Computed values

When Zn2SSe (Cm) (-0.5% uniaxial strain along [100]) is calculated with r²SCAN, the average volume per atom is 21 A^3/atom.

We ran r²SCAN on LuCrO4 (C2/c) and found that its average volume per atom is 11 A^3/atom. When LuCrO4 (I41/amd) is measured, the volume is 12.71 Å³/atom (diffraction).

We ran EAM (force field) on CoPt2Ni8 (C2/m) and found that its average volume per atom is 11 A^3/atom.

We ran MACE-MPA-0 (machine-learned potential) on NaRuS3 (R-3) and found that its average volume per atom is 22 A^3/atom.

We ran r²SCAN on Pt4NiCu5 (P4/mmm) (+2% (001) biaxial strain) and found that its average volume per atom is 13 A^3/atom.

When In2AsAl2P5 (I-4m2) is calculated with MACE-MPA-0 (machine-learned potential) (remark: doubtful: it relaxed to a cell whose proportions differ from the given one's by over 8%), the average volume per atom is 24 A^3/atom.

We ran r²SCAN on Cu4I3Cl (P-43m) (-1.5% biaxial strain in the (001) plane) and found that its average volume per atom is 25 A^3/atom.

When α-molybdenum monoboride is calculated with r²SCAN, the average volume per atom is 10 A^3/atom. As measured, MoB (I41/amd) has a volume of 10.23 Å³/atom (diffraction).

When RbGeO (I4/mmm) is calculated with PBEsol, the average volume per atom is 26 A^3/atom.

When C20H17ClN2O4 (P1) is calculated with rVV10, the average volume per atom is 10 A^3/atom. In experiments on it, the volume is 10.29 Å³/atom (296 K, diffraction).

When CaNi4Ga3 (R-3m) is calculated with MACE-MPA-0 (machine-learned potential), the average volume per atom is 15 A^3/atom.

When KLa2NbO6 (C2/m) is calculated with PBEsol, the average volume per atom is 15 A^3/atom.

We ran r2SCAN+rVV10 on Zr2MnZn (P4/mmm) (at 5 GPa) and found that its average volume per atom is 16 A^3/atom.

When BaNiGe3 (I4mm) is calculated with SOGGA11, the average volume per atom is 21 A^3/atom.

When niobium(II) oxide (P4/nmm) is calculated with PBEsol, the average volume per atom is 11 A^3/atom. When NbO (Pm-3m) is measured, the volume is 12.44 Å³/atom (diffraction).

We ran r²SCAN on YPt5 (Cm) and found that its average volume per atom is 17 A^3/atom.